{"formula": "Ga₃B₃N₄P₂", "sg": "P3m1", "case": "under an applied pressure of 6 GPa", "xc": "DFT (LDA)", "density of states within about 0.4 eV of the Fermi level [states/eV per atom]": 0.269}
{"formula": "WMo2N3", "sg": "P63/mmc", "xc": "WC", "density of states within about 0.4 eV of the Fermi level [states/eV per atom]": 0.454}
{"formula": "MnFeTi4O8", "sg": "F-43m", "case": "+2% biaxial strain in the (001) plane, other dimensions held", "xc": "DFT-PBEsol", "density of states within about 0.4 eV of the Fermi level [states/eV per atom]": 0.639, "spin polarisation near the Fermi level [%]": -49.82, "largest spin moment on one atom [μB]": 4.213, "mean in-plane stress, positive in tension [GPa]": 7.270}
{"formula": "Ga₂InB₃Sb₆", "sg": "R3", "case": "under an applied pressure of 3 GPa", "xc": "rev-vdW-DF2", "density of states within about 0.4 eV of the Fermi level [states/eV per atom]": 0.311}
{"formula": "VTa₂NbO₈", "sg": "Cmmm", "xc": "rSCAN", "density of states within about 0.4 eV of the Fermi level [states/eV per atom]": 0.347, "spin polarisation near the Fermi level [%]": 45.86, "largest spin moment on one atom [μB]": 2.223}
{"formula": "NbMoS3Se", "sg": "P3m1", "case": "at 3 GPa", "xc": "DFT-r2SCAN", "density of states within about 0.4 eV of the Fermi level [states/eV per atom]": 0.346}
{"formula": "W₂Ti₂SeSTe₆", "sg": "Pm", "case": "biaxial ε∥ = -0.75%, (001) plane", "xc": "rev-vdW-DF2", "density of states within about 0.4 eV of the Fermi level [states/eV per atom]": 0.480, "energy relative to the unstrained cell [meV/atom]": 1.211, "mean in-plane stress, positive in tension [GPa]": -0.882}
{"formula": "L10 FePd", "sg": "P4/mmm", "case": "ferromagnetic (100) planes stacked antiferromagnetically", "experimental value": "FePd (P4/mmm): ordered moment = 3.01 μB (for Fe, extrapolated from room temperature to 0 K, by neutron diffraction)", "xc": "DFT-PBE", "density of states within about 0.4 eV of the Fermi level [states/eV per atom]": 1.045, "largest spin moment on one atom [μB]": 2.842}
{"formula": "Hf₂ZrNbO₈", "sg": "Pmm2", "case": "biaxial ε∥ = +2%, (001) plane", "xc": "r2SCAN+rVV10", "remark": "doubtful: the average over energy may be far from the value at the Fermi level itself, and can even change the other way", "density of states within about 0.4 eV of the Fermi level [states/eV per atom]": 0.247}
{"formula": "YCr₅Fe₇", "sg": "Imm2", "case": "biaxial ε∥ = -1%, (001) plane", "xc": "DFT-PBEsol", "density of states within about 0.4 eV of the Fermi level [states/eV per atom]": 1.196, "spin polarisation near the Fermi level [%]": -5.03, "largest spin moment on one atom [μB]": 1.556, "energy relative to the unstrained cell [meV/atom]": 3.050, "mean in-plane stress, positive in tension [GPa]": -4.073}
{"formula": "AlGaNAs", "sg": "Pc", "xc": "PBE+D3", "remark": "doubtful: the average over energy may be far from the value at the Fermi level itself, and can even change the other way", "density of states within about 0.4 eV of the Fermi level [states/eV per atom]": 0.099}
{"formula": "Sn4SSeTe6", "sg": "Pm", "xc": "DFT-PBEsol", "remark": "doubtful: the cells may differ in a second way, such as a distortion that only some of them made, so their differences needn't come from the stated change", "density of states within about 0.4 eV of the Fermi level [states/eV per atom]": 0.407}
{"formula": "Sn₄Si₄C₅Ge₃", "sg": "P3m1", "case": "under an applied pressure of 6 GPa", "xc": "rev-vdW-DF2", "density of states within about 0.4 eV of the Fermi level [states/eV per atom]": 0.166}
{"formula": "AlVAs2I2", "sg": "Amm2", "case": "+3% uniaxial strain along [100], other dimensions held", "xc": "PBE+D3(BJ)", "density of states within about 0.4 eV of the Fermi level [states/eV per atom]": 0.504, "largest spin moment on one atom [μB]": 2.342, "energy relative to the unstrained cell [meV/atom]": 2.801, "uniaxial stress, positive in tension [GPa]": 1.133}
{"formula": "NbTi₃O₈", "sg": "C2/m", "case": "biaxial ε∥ = -1%, (001) plane", "xc": "DFT-PBEsol", "remark": "doubtful", "density of states within about 0.4 eV of the Fermi level [states/eV per atom]": 0.345}
{"formula": "Ag₂CuSn", "sg": "P3m1", "case": "under an applied pressure of 8 GPa", "xc": "DFT (LDA)", "density of states within about 0.4 eV of the Fermi level [states/eV per atom]": 0.303}